First-principles data

HSEsol predicts that RbMgAuS2 (Cmme, #67) has a theoretical least direct gap of 2.93 eV, a density of 4.89 g/cm³ and an energy above competing phases of 17 meV/atom.
the learned potential PET-OMATPES, at its own relaxed structure and not DFT's gives TiVB2 (Pnma, #62) a volume in a learned potential, at its own relaxed structure of 10.20 Å³ per atom, a formation energy in a learned potential, at its own relaxed structures of -0.704 eV per atom and an energy above rivals in a learned potential, at its own relaxed structures of 201 meV per atom.
DFT-HSE06 gives RbAl2F7 (P4/mmm, #123) a magnetic moment of 0.00 μB per atom.
DFT-PBE predicts that half-Heusler LiInSn (F-43m) has a volume of 26.2 Å³ per atom. Measurements on LiInSn (F-43m) find a volume of 24.80 Å³/atom (diffraction).